PbTe [No. 194], -0.8% strain applied along the [11-20] axis by MS2 => volume 33.9 Å³ per atom [experimental value: unstrained PbTe (Fm-3m): volume 33.61 Å³/atom (298 K, diffraction)]
CoKO2 [No. 129], (001) biaxial strain, ε = -2% by HSE06 (remark: not the ground state) => calculated band gap 2.79 eV
Rh2SnY [No. 139] by r2SCAN+D3(BJ) => density of states within about 0.2 eV of the Fermi level 0.356 states/eV per atom, mean Fermi velocity 5.920 10⁵ m/s
ordered Ta0.5Nb0.5Mo3 [No. 123] by WC+SOC => calculated band gap 0.00 eV